First-principles data

I4Br3F (Imm2) | rVV10 | mean atomic volume 35 Å^3/atom
Sc$_{4}$La$_{3}$BiO$_{12}$ (P1, No. 1) | PET-MAD-S 1.6 (machine-learned potential) | mean atomic volume 13 Å^3/atom
Nb$_{3}$Co$_{2}$In$_{3}$ (P$\bar{6}$2m, No. 189) | HSE06 | mean atomic volume 17 Å^3/atom
La$_{3}$SbAs$_{2}$ (Immm, No. 71) | r2SCAN+SOC | mean atomic volume 32 Å^3/atom
Ag$_{4}$Au$_{4}$SeS$_{3}$ (Cm, No. 8) | PBEsol | mean atomic volume 22 Å^3/atom
K$_{2}$AgF$_{3}$ (Immm, No. 71) | PET-MAD-S 1.6 (machine-learned potential) | mean atomic volume 17 Å^3/atom
ZrTa$_{3}$C$_{4}$ (Cmmm, No. 65) | optB88-vdW | mean atomic volume 12 Å^3/atom
CGe$_{7}$ (P3m1, No. 156) | r2SCAN | mean atomic volume 20 Å^3/atom
Ba$_{2}$MnTeO$_{6}$ (Fm$\bar{3}$m, No. 225) | r2SCAN (remark: not the ground state) | mean atomic volume 14 Å^3/atom; vs measured: volume = 13.82 Å³/atom (2 K, diffraction)
GeSi$_{3}$O$_{8}$ (Pmmm, No. 47) | PET-OMat-S (machine-learned potential) | mean atomic volume 8 Å^3/atom
Ba$_{3}$HfTi$_{2}$P$_{6}$ (C2/m, No. 12) | r2SCAN | mean atomic volume 23 Å^3/atom
LaInC (P4/nmm, No. 129) | r2SCAN+rVV10 | mean atomic volume 24 Å^3/atom
HfGe$_{3}$O$_{8}$ (C2/m, No. 12) | PET-OMat-S (machine-learned potential) | mean atomic volume 10 Å^3/atom
Pd$_{5}$In (P$\bar{6}$2m, No. 189) | HSE06 | mean atomic volume 16 Å^3/atom
Hf$_{3}$C$_{2}$ (P$\bar{3}$m1, No. 164) | r2SCAN | mean atomic volume 15 Å^3/atom
In$_{3}$GaAs$_{4}$ (P$\bar{4}$m2, No. 115) | vdW-DF2 | mean atomic volume 31 Å^3/atom
Ba$_{3}$SiO (Imma, No. 74) | BEEF-vdW | mean atomic volume 31 Å^3/atom
Ir$_{2}$InGa (P4/mmm, No. 123) | r2SCAN | mean atomic volume 15 Å^3/atom
NbRu$_{2}$Al (Fm$\bar{3}$m, No. 225), biaxial ε$_{∥}$ = +1%, (001) plane | r2SCAN | mean atomic volume 15 Å^3/atom; vs measured: unstrained NbRu2Al (Fm-3m): volume = 14.43 Å³/atom (diffraction)
Al3GaO6 (Pc) | HSE06 | mean atomic volume 9 Å^3/atom
HfSnS$_{3}$Se (Cm, No. 8) | rVV10 (remark: doubtful: it relaxed to a cell whose proportions differ from the given one's by over 8%) | mean atomic volume 24 Å^3/atom
CaSnSSe (Pmm2, No. 25) | PBEsol | mean atomic volume 25 Å^3/atom
MgCd$_{2}$O$_{3}$ (P$\bar{3}$m1, No. 164), biaxial ε$_{∥}$ = +0.75%, (0001) plane | N12 | mean atomic volume 12 Å^3/atom
GaAl$_{2}$As$_{3}$ (P3m1, No. 156) | r2SCAN | mean atomic volume 23 Å^3/atom
In$_{4}$GaAs$_{4}$Sb (I$\bar{4}$m2, No. 119), biaxial ε$_{∥}$ = -0.75%, (001) plane | HSE06 | mean atomic volume 28 Å^3/atom
PbCdSe$_{2}$ (R$\bar{3}$m, No. 166) | PBEsol | mean atomic volume 25 Å^3/atom
NbRu$_{3}$ (Pmm2, No. 25) | OFR2 | mean atomic volume 14 Å^3/atom
Pt$_{2}$Pd$_{2}$Co$_{3}$Ni (C2/m, No. 12) | r2SCAN | mean atomic volume 13 Å^3/atom
SnGe$_{2}$Pb$_{5}$ (R3m, No. 160) | MS2 | mean atomic volume 35 Å^3/atom
SnSiO$_{4}$ (I$\bar{4}$, No. 82) | rigid-ion Morse (force field) (remark: doubtful) | mean atomic volume 23 Å^3/atom
B1 MgSe, -1% strain applied along the [111] axis | r2SCAN | mean atomic volume 20 Å^3/atom
β-V$_{2}$O$_{5}$, biaxial ε$_{∥}$ = -1.2%, (001) plane | HSE06+D3(BJ) | mean atomic volume 11 Å^3/atom; vs measured: unstrained V2O5 (Pmmn): volume = 12.91 Å³/atom (diffraction)